{"compound": "half-Heusler DyAuPb", "method": "HSE06", "calculated band gap [eV]": 0.00}
{"compound": "Fe₃Pt₂Pd", "space_group": "P4/mmm, #123", "system": "120° spin-spiral state", "method": "PBEsol", "calculated band gap [eV]": 0.00}
{"compound": "WS2", "space_group": "P-6m2", "system": "at 0.5 GPa", "method": "HSE06+D3", "calculated band gap [eV]": 1.70, "observed": "WS2 (P-6m2): optical gap 1.97 eV (film, 1 layer, optical absorption edge)"}
{"compound": "VCoGe2", "space_group": "P4/nmm", "system": "-1% biaxial strain in the (001) plane", "method": "r2SCAN", "calculated band gap [eV]": 0.00}
{"compound": "Ag₂HgGeSe₂Te₂", "space_group": "P1, #1", "method": "r2SCAN", "remark": "doubtful: so small a gap may close between the k-points", "calculated band gap [eV]": 0.06}
{"compound": "BaSrPdAg₃Ga₄", "space_group": "I2₁2₁2₁, #24", "system": "+4.5% axial strain along [001] at fixed cross-section", "method": "PBEsol", "calculated band gap [eV]": 0.00}
{"compound": "Sn6SiO8", "space_group": "F-43m", "method": "TASK", "calculated band gap [eV]": 2.71}
{"compound": "Zr₈CoNiGa₂", "space_group": "P422, #89", "method": "PBEsol", "calculated band gap [eV]": 0.00}
{"compound": "Ge2H4O2SSe", "space_group": "Pc", "system": "at 4 GPa", "method": "HSE06+D3", "calculated band gap [eV]": 3.35}
{"compound": "Rh₄CuAl₅", "space_group": "P4/mmm, #123", "method": "HSE06", "calculated band gap [eV]": 0.00}
{"compound": "BiGaO₃", "space_group": "P4mm, #99", "method": "TASK", "calculated band gap [eV]": 3.18}
{"compound": "Mg₂SnTe₄", "space_group": "I4̄2m, #121", "method": "RS-DDH", "calculated band gap [eV]": 1.86}